| Compound | Space group | System | Method | Remark | Result | observed |
|---|---|---|---|---|---|---|
| InGaSSe | Cm | -0.75% biaxial strain in the (001) plane | HSE06+D3(BJ) | - | calculated smallest direct gap 2.450 eV | - |
| In5SnSb3Te | P1 | -2.4% strain applied along the [010] axis | HSEsol | doubtful: the gap is so narrow that the bands may be crossed or inverted | calculated smallest direct gap 0.158 eV | - |
| Ba3B2Ti3O12 | P-62m | +1.6% biaxial strain in (0001), no Poisson relaxation | DFT-PBEsol | - | calculated smallest direct gap 2.524 eV | - |
| ScBiO4 | Cmmm | - | DSH | - | calculated smallest direct gap 2.602 eV | - |
| SnS2 | Fd-3m | +5.4% shear strain between [001] and [110] | HLE17 | - | calculated smallest direct gap 1.474 eV | unstrained SnS2 (P-3m1): smallest direct gap 2.88 eV (optical measurement) |
| K4ZnSb2 | R-3m | +2% biaxial strain in (10-10), no Poisson relaxation | DFT-HSE06 | - | calculated smallest direct gap 1.375 eV; energy relative to the unstrained cell 3.597 meV/atom; mean in-plane stress, positive in tension 0.626 GPa | - |
| K4CaSnSe2Te2 | Pm | - | DFT-PBEsol | - | calculated smallest direct gap 1.382 eV | - |
| zincblende zinc sulfide | - | +1.6% biaxial strain in (110), no Poisson relaxation | DD-RSH-CAM | - | calculated smallest direct gap 3.823 eV | unstrained ZnS (cubic, F-43m): band gap 3.67 eV (298 K) |
| Pb2ZnI6 | P-31m | with the lattice vectors of Pb2CdI6 | DSH | - | calculated smallest direct gap 3.703 eV | - |
| Cs4Na2Li2TeSe3 | Fmm2 | - | DFT-PBEsol | - | calculated smallest direct gap 2.323 eV | - |
| Sb3AlNAs3 | Cm | +3% equibiaxial strain in (001) | DFT-r2SCAN | doubtful: it relaxed to a cell whose proportions differ from the given one's by over 8% | calculated smallest direct gap 0.435 eV | - |
| Rb5InC2O6F2 | Pm | - | DFT-r2SCAN | - | calculated smallest direct gap 4.130 eV | - |